CdInAlO4 in Imma, orthorhombic by DFT-r2SCAN → net magnetization 0.00 μ_B/atom
BeCN2 in I-4m2, tetragonal by DFT-r2SCAN → electronic part of the relative permittivity at the r²SCAN level 3.48
CaAu2Si in P21/c, (130) surface by DFT-r2SCAN → work function Φ 3.53 eV
Mn31VN32 in I4/mmm, tetragonal by DFT-r2SCAN → enthalpy of formation -0.60 eV/atom
TiPd7Pb2 in I4/mmm, tetragonal, (001) slab by RPA, on RPBE's structures → ΔE_H* (RPA) -0.01 eV
EuNiIn5 in P4/mmm, tetragonal by DFT-r2SCAN → net magnetization 0.00 μ_B/atom
Sr3Sb2O8 in R-3m, rhombohedral by DFT-r2SCAN → electronic part of the relative permittivity at the r²SCAN level 3.36
W24Mo7Sn in Fm-3m, cubic by DFT-r2SCAN → shear modulus μ 149 GPa, Young's modulus of elasticity 384 GPa
Hf3NiSi3 in C2/m, monoclinic, (113) slab, non-spin-polarized by DFT-r2SCAN → work function Φ 4.42 eV
YIn2Sn in P4/mmm, tetragonal by DFT-r2SCAN → K_0 62 GPa
HfTaC2 in R-3m by DFT-r2SCAN → density ρ 13.55 g cm⁻³, decomposition energy ΔE_d (compound minus competing phases) 19 meV atom⁻¹, cohesive energy of the solid 8.30 eV/atom, N(E_F) 0.20 per eV per atom [expt.: Ta0.5Hf0.5C (alloy, rock salt, Fm-3m): density = 13.6 g/cm³ (X-ray diffraction)]
Li2BaSnS4 in I-42m, tetragonal by r2SCAN+rVV10 → enthalpy of formation -1.47 eV/atom
Mg5ZnN4 in Pmmn, orthorhombic by DFT-r2SCAN → ionisation energy of a hydrogen-like donor 17.1 meV, orbit radius of a donor electron in the hydrogenic model 32.5 angstrom, static dielectric constant for point-charge screening 13.1
gallium vanadate (GaVO4) in I-4, tetragonal, (110) slab by DFT-r2SCAN (remark: may be polar) → surface energy γ 0.86 J m-2
MgZn2S3 in Cmc2_1, orthorhombic by a hybrid's calculation of manganese's light (HSE06 ΔSCF on r2SCAN+U's structure, scaled to measurement) → Mn²⁺ photoluminescence (PL) energy 2.193 eV
Ca2In in Pnma, orthorhombic by r2SCAN+rVV10 → shear modulus μ 18 GPa, Young's modulus of elasticity 46 GPa